Calculations on a sheet of TaSnS4 (+1% biaxial strain in its plane) with PBEsol yield a D(E) averaged from about 0.2 eV below to about 0.2 eV above EF of 0.424 states/eV per atom, an E_strained − E_unstrained of 1.980 meV atom⁻¹ and an avg. in-plane σ2D (tension > 0) of 0.806 N/m. Calculations on BiOSeTl (P4/mmm, no. 123) with PBE+D3(BJ) (remark: doubtful) yield a D(E) averaged from about 0.2 eV below to about 0.2 eV above EF of 0.661 states/eV per atom and an average vF of 4.330 10⁵ m/s. Calculations on Ba2NbO6Zr (P4/mmm, no. 123) with PBE yield a D(E) averaged from about 0.2 eV below to about 0.2 eV above EF of 0.236 states/eV per atom, an arithmetic mean of the Voigt and Reuss shear moduli of 89.87 GPa, a VRH Young's modulus of 226.6 GPa, a single-crystal elastic constant C11 of 303.4 GPa, a single-crystal elastic constant C12 of 84.47 GPa and a single-crystal elastic constant C13 of 87.42 GPa. Calculations on Si4Ti2VW (Pmmm, no. 47) with LDA yield a D(E) averaged from about 0.2 eV below to about 0.2 eV above EF of 0.559 states/eV per atom. With WC, we obtain for SSe3WZr (P3m1, no. 156) (remark: doubtful) a D(E) averaged from about 0.2 eV below to about 0.2 eV above EF of 0.211 states/eV per atom. With PBEsol, we obtain for a two-dimensional structure of LaLuTe6 a D(E) averaged from about 0.2 eV below to about 0.2 eV above EF of 0.249 states/eV per atom. With vdW-DF-cx, we obtain for CrPtS4 (P2/m, no. 10) a D(E) averaged from about 0.2 eV below to about 0.2 eV above EF of 0.455 states/eV per atom, a spin polarisation near the Fermi level of 40.84 % and a largest atomic spin magnetic moment of 2.691 Bohr magnetons. Calculations on zinc-blende GaBi (F-43m) (-0.5% uniaxial strain along [110]) with PW91 yield a D(E) averaged from about 0.2 eV below to about 0.2 eV above EF of 0.092 states/eV per atom. With PBEsol, we obtain for Cd2KLaO4 (P4/mmm, no. 123) (under uniaxial strain of +1% in the [100] direction) a D(E) averaged from about 0.2 eV below to about 0.2 eV above EF of 0.094 states/eV per atom, an E_strained − E_unstrained of 0.502 meV atom⁻¹ and a uniaxial stress (tension positive) of 1.104 GPa. Calculations on HfLa2Sc (Pmm2, no. 25) with PBE+rVV10L yield a D(E) averaged from about 0.2 eV below to about 0.2 eV above EF of 1.589 states/eV per atom and an average vF of 1.979 10⁵ m/s. With PBEsol, we obtain for ordered NiSi0.25Ge0.75 (Pm, no. 6) (-1.6% equibiaxial strain in (100)) a D(E) averaged from about 0.2 eV below to about 0.2 eV above EF of 0.264 states/eV per atom, an E_strained − E_unstrained of 5.319 meV atom⁻¹ and an average in-plane stress (σxx + σyy)/2 (tensile > 0) of -3.651 GPa. With PBE, we obtain for α-tungsten silicide a D(E) averaged from about 0.2 eV below to about 0.2 eV above EF of 0.089 states/eV per atom, an arithmetic mean of the Voigt and Reuss shear moduli of 190.1 GPa, a VRH Young's modulus of 442.3 GPa, an E − E(P6222) of -68.28 meV atom⁻¹, an isotropic Poisson ratio (VRH) of 0.163 and a longitudinal sound speed in the polycrystalline material of 6.973 km s⁻¹. When it is measured, the shear modulus is 204 GPa, the Young's modulus is 467.9 GPa and the Poisson's ratio is 0.15 (single crystal, ultrasonic pulse echo at room temperature). With PBE, we obtain for Zr2Fe4SnC (P4/mmm) (remark: doubtful: the average over energy may be far from the value at the Fermi level itself, and can even change the other way) a D(E) averaged from about 0.2 eV below to about 0.2 eV above EF of 0.243 states/eV per atom. Calculations on C5Hf4Ta (R-3m, no. 166) with revPBE yield a D(E) averaged from about 0.2 eV below to about 0.2 eV above EF of 0.208 states/eV per atom. With PBE, we obtain for CoFe2Ni3Pd2 (C2/m, no. 12) (+1.6% equibiaxial strain in (010)) a D(E) averaged from about 0.2 eV below to about 0.2 eV above EF of 0.716 states/eV per atom, a spin polarisation near the Fermi level of -60.79 % and a largest atomic spin magnetic moment of 2.976 Bohr magnetons. Calculations on CoAgSn8 (C222) with PBEsol yield a D(E) averaged from about 0.2 eV below to about 0.2 eV above EF of 0.439 states/eV per atom. With PBE, we obtain for ZrMo3N4 (P-3m1) a D(E) averaged from about 0.2 eV below to about 0.2 eV above EF of 0.379 states/eV per atom. Calculations on CoSe (P63/mmc) (+0.5% uniaxial strain along [0001]) with PBEsol yield a D(E) averaged from about 0.2 eV below to about 0.2 eV above EF of 0.928 states/eV per atom, an E_strained − E_unstrained of 0.184 meV atom⁻¹ and a uniaxial stress (tension positive) of 0.929 GPa. With PBE, we obtain for C5NbSi4 (I-4m2, no. 119) a D(E) averaged from about 0.2 eV below to about 0.2 eV above EF of 0.300 states/eV per atom. Calculations on BFeNi (Ima2, no. 46) (at 16 gigapascals) with PBE yield a D(E) averaged from about 0.2 eV below to about 0.2 eV above EF of 0.759 states/eV per atom, a spin polarisation near the Fermi level of -30.86 % and a largest atomic spin magnetic moment of 1.694 Bohr magnetons. Calculations on Co2NiSi3Ta3 (P3m1, no. 156) with r2SCAN yield a D(E) averaged from about 0.2 eV below to about 0.2 eV above EF of 0.387 states/eV per atom. Calculations on MnPt (P4/mmm, no. 123) with PBEsol (remark: not the ground state) yield a D(E) averaged from about 0.2 eV below to about 0.2 eV above EF of 0.385 states/eV per atom, an average vF of 6.064 10⁵ m/s, a spin polarisation near the Fermi level of -5.27 % and a largest atomic spin magnetic moment of 4.146 Bohr magnetons. In experiments on it, the ordered moment is 4.3 μB (for Mn, atomically ordered). With PBE, we obtain for AgIn4Ni (I422, no. 97) (-0.5% equibiaxial strain in (001)) a D(E) averaged from about 0.2 eV below to about 0.2 eV above EF of 0.499 states/eV per atom, an E_strained − E_unstrained of 0.376 meV atom⁻¹ and an average in-plane stress (σxx + σyy)/2 (tensile > 0) of -0.449 GPa. Calculations on gamma′-trinickel aluminide (under uniaxial strain of +2.4% in the [001] direction) with PBE yield a D(E) averaged from about 0.2 eV below to about 0.2 eV above EF of 0.883 states/eV per atom, an average vF of 2.404 10⁵ m/s, a spin polarisation near the Fermi level of -41.91 % and a largest atomic spin magnetic moment of 0.267 Bohr magnetons. Measurements on unstrained Ni3Al (cubic Cu3Au type (L1_2), Pm-3m) find an ordered moment of 0.075 μB (for Ni, magnetisation). With r2SCAN, we obtain for hcp Hf (P63/mmc) (-0.75% biaxial strain in the (10-10) plane) a D(E) averaged from about 0.2 eV below to about 0.2 eV above EF of 0.653 states/eV per atom, an average vF of 4.698 10⁵ m/s, an E_strained − E_unstrained of 1.577 meV atom⁻¹ and an average in-plane stress (σxx + σyy)/2 (tensile > 0) of -1.657 GPa. Calculations on BHf6Sn2 (P-62m, no. 189) (cell parameters taken from Ti6BSn2) with WC+SOC yield a D(E) averaged from about 0.2 eV below to about 0.2 eV above EF of 0.565 states/eV per atom. Calculations on Cu2GeO4 (I-42m, no. 121) (cell parameters taken from Cu2SiO4) with r²SCAN+rVV10 yield a D(E) averaged from about 0.2 eV below to about 0.2 eV above EF of 0.541 states/eV per atom. Calculations on epsilon-titanium(II) hydride (I4/mmm, no. 139) (-1.6% equibiaxial strain in (001)) with LDA yield a D(E) averaged from about 0.2 eV below to about 0.2 eV above EF of 0.523 states/eV per atom and an average vF of 1.994 10⁵ m/s. With PBEsol, we obtain for beta-LiPb (Pm-3m) a D(E) averaged from about 0.2 eV below to about 0.2 eV above EF of 0.341 states/eV per atom and an average vF of 13.98 10⁵ m/s. Calculations on PdCu3InBi (P-6m2) (at 8 GPa) with BLYP (remark: doubtful) yield a D(E) averaged from about 0.2 eV below to about 0.2 eV above EF of 0.305 states/eV per atom. Calculations on GeSiTaV (Pmm2, no. 25) with rSCAN yield a D(E) averaged from about 0.2 eV below to about 0.2 eV above EF of 0.436 states/eV per atom. With PBE, we obtain for ordered Ta0.5Nb0.5P (Pmm2, no. 25) a D(E) averaged from about 0.2 eV below to about 0.2 eV above EF of 0.178 states/eV per atom.